We ran r²SCAN on the (001) surface of Ba$_3$Cu$_2$RaSi$_2$ (space group Pmmn) and found that its work function Φ is 2.28 eV.

When Pb dissolved in Cu at 480°C under +1.5 GPa is calculated with our DFT code (LDA) (remark: positive pressure is hydrostatic tension), the migration barrier for solute–vacancy exchange is 0.208 eV, the solute relaxation volume is 13.6 Å³, the attempt frequency (ν*) is 2.23 THz and the log₁₀[D$_{solute}$/(cm² s⁻¹)] is -12.03.

When an interstitial H atom in AgCsCu$_2$S$_2$ (space group C2/m) is calculated with the study of a defect (r2SCAN+rVV10, against HSE06's band edges), the ΔE$_f$ of the defect at midgap under optimal growth conditions for its formation is 1.67 eV and the formation energy of interstitial H⁺ with the Fermi level at the valence band maximum is 0.95 eV.

We ran r²SCAN on CeGaNi (space group Pnma) (remark: the magnetic order is undecided) and found that its net spin moment is 0.00 Bohr magnetons per atom.

We ran VASP (PBEsol, Makov-Payne) on AlGaN with 88% Al content doped with 10^17.5 cm⁻³ of silicon and grown at 1300 °C under Δμ(N) = −1 eV and found that its base-10 logarithm of the conduction-band electron density in cm⁻³ is 17.28, its log10 fixed negative charge concentration (cm⁻³) is 16.7 and its supersaturation of the n-type dopant is -0.960 eV.

We ran our DFT code (PBEsol) on In2O3: In2O3 with 1 Ga, 1 Sn and 1 H added, and 2 In and 1 O removed, in charge state +2, structure ae9657 and found that its net change in energy since the start is -0.23 eV.

When LiCaPtSb (space group F-43m) is calculated with r²SCAN, the heat of formation is -0.85 eV per atom.

We ran VASP (PBEsol with hybrid band edges) on 10^20.7 cm⁻³ Ta-doped WS$_2$ from growth at 1100 °C and anion share 0.9 and found that its log₁₀(p/cm⁻³) is 20.70 and its solute supersaturation Δμ is 0.220 eV.

When thorium oxysulfide (space group P4/nmm) is calculated with HSE06, the calculated band gap E$_g$ is 2.05 eV. Experimentally, it has an optical gap of 2.22 eV (at an unstated temperature, by optical absorption, on a single crystal).

When β-tin is calculated with r²SCAN, the mean atomic volume is 27.6 A^3/atom. As measured, it has a volume of 27.05 Å³/atom (diffraction).

We ran our DFT code (PBEsol) on Si: silicon with 3 Cu added and 1 Si removed, in charge state +1, structure 82388e and found that its net change in energy since the start is -1.29 eV.

When zircon-type lutetium phosphate (space group I4$_1$/amd) is calculated with r²SCAN, the mean atomic volume is 11.5 A^3/atom. Experiment gives it a volume of 11.40 Å³/atom (diffraction).

When NdRuSi2 (space group P21/m) is calculated with r²SCAN, the mean atomic volume is 18.5 A^3/atom. In the lab, it shows a volume of 18.17 Å³/atom (diffraction).

When GaN doped to 10^17 cm⁻³ with magnesium, grown at 1380 °C in 10^−2 bar of hydrogen with the anion chemical potential a fraction 1 of the way from the anion-poor to the anion-rich limit, and subsequently annealed at 800 °C is calculated with HSE (33% exact exchange) (remark: hydrogen from H2 or its compound with the anion, whichever gives it the lower chemical potential), the acceptor level measured from the valence-band edge is 0.461 eV.

We ran ΔSCF with r2SCAN on h-BN:C,O,Be (C on B site (0,0) and N site (0,0), O on N site (-1,0), Be on B site (1,0)) at a lattice strain of (+0.7, +0.7)% and found that its triplet-state energy is 2.85 eV.

When the (20-1) surface of IrB2 (space group C2/m) is calculated with r2SCAN+rVV10, the work function Φ is 5.79 eV.